Simulation summary

formula & space group & system & expt. & functional & remark & result \\
\hline
KCuS & P-6m2 & - & - & HSE06 hybrid DFT & - & calculated lowest direct bandgap 1.695 eV \\
Al$_2$In$_2$P$_3$Sb & No. 160 & - & - & DFT-LDA & - & hole effective mass (harmonic mean over directions) 0.218 m_0 \\
VTiB$_4$ & No. 191 & - & - & rVV10 & - & average DOS within approximately ±0.2 eV of the Fermi level 0.329 states/eV per atom \\
Ga$_3$InP$_2$As$_2$ & No. 8 & - & - & DFT (PBEsol) & - & a-axis length 13.25 Å; lattice parameter b 3.995 Å; c lattice constant 6.940 Å; D$_{calc}$ 4.917 g cm⁻³; mean distance to the closest neighbouring atom 2.399 Å; β angle of the conventional unit cell 99.92 degrees \\
ordered In$_{0.6}$Ga$_{0.4}$Sb & No. 160 & - & - & DFT (PBEsol) & without LO-TO splitting & highest phonon wavenumber at q = 0 (without LO–TO splitting) 210 1/cm \\
PbSn$_2$Si$_5$ & No. 8 & - & - & HSE06 hybrid DFT & - & electron band mass 0.20 m_0 \\
CdZn6Te7 & R3m & - & - & DFT (PBEsol) & doubtful & orientationally averaged electronic relative permittivity ε$_r$,∞ 9.126; directionally averaged long-wavelength refractive index 3.021 \\
Sb & No. 123 & - & Sb (R-3m): volume = 30.21 Å³/atom (299 K, diffraction) & DFT (PBEsol) & - & cell volume per atom 28.7 A^3/atom \\
Cd$_2$Be$_2$S$_3$Se & No. 156 & - & - & TASK & - & hole effective mass (harmonic mean over directions) 0.599 m_0 \\
SnPd$_3$Mg$_2$ & No. 164 & - & - & DFT (PBEsol) & - & formation enthalpy -0.71 eV per atom \\
Mo2SSeTe2 & R3m & -1.2% biaxial strain in the (0001) plane & - & r2SCAN+rVV10 & - & minimum optical phonon frequency ω$_{min}$ at the Γ point (imaginary modes negative) 25.62 1/cm \\
PtBaSO$_6$ & No. 149 & - & - & r2SCAN+D3(BJ) & without LO-TO splitting & highest phonon wavenumber at q = 0 (without LO–TO splitting) 749 1/cm \\
RhBaAsO$_6$ & No. 149 & - & - & HISS & - & maximum local spin moment 1.099 Bohr magnetons \\
AlCa$_4$As & No. 123 & - & - & DFT (PBEsol) & - & minimum optical phonon frequency ω$_{min}$ at the Γ point (imaginary modes negative) 69.60 1/cm \\
MgGeO$_3$ ilmenite & - & under uniaxial strain of +0.5% in the [0001] direction & unstrained MgGeO3 (phase not stated): refractive index = 1.741 (at 589 nm, least principal value) & HSE06+BSE & - & n(589 nm) with excitonic effects 1.910 \\
AlNbTiC & No. 164 & - & - & r2SCAN+SOC & - & formation enthalpy -0.73 eV per atom \\